Calculated properties

With HSE06+D3, we obtain for Xe (Im-3m) a calculated energy gap of 7.4 eV. Measurements on Xe (solid) find a band gap of 9.28 eV (Wannier exciton series limit, exciton absorption spectra).
With r2SCAN-L, we obtain for AuGeSb (F-43m) a calculated energy gap of 0.0 eV.
Calculations on Ni3AgIn4 (Im-3m) (+2.25% shear, axes [001] and [110]) with r2SCAN yield a calculated energy gap of 0.0 eV.
Calculations on BaCaSnBiO6 (F-43m) (fixed BaSrSnBiO6 cell) with r2SCAN-L yield a calculated energy gap of 0.0 eV.
With HSE06+D3(BJ), we obtain for C14H10Ga2Cl4O4 (P-1) a calculated energy gap of 4.1 eV.
Calculations on chalcopyrite MgSiAs2 with HSE06 yield a calculated energy gap of 1.8 eV. As measured, MgSiAs2 (I-42d) has a band gap of 1.83 eV.
With HSE06, we obtain for CdAsP (C2) a calculated energy gap of 0.0 eV.
With r2SCAN, we obtain for NiCu5 (P-3m1) a calculated energy gap of 0.0 eV.